Computed values

formula	symmetry	measured	theory	remark	result
Ca2SnO4	Pbam	volume 13.02 Å³/atom (diffraction)	PBEsol+D3(BJ)	-	volume 12.6 Å³ per atom
Rb2CaCdAs2	P-4m2	-	DFT (PBEsol)	without LO-TO splitting	top optical phonon 233 cm⁻¹
LaPdSn	P-6m2	-	HSE06 hybrid DFT	-	volume 25.1 Å³ per atom
AgCuGa2	Pmm2	-	PET-OMAD-S (machine-learned potential)	-	energy of formation 0.01 eV per atom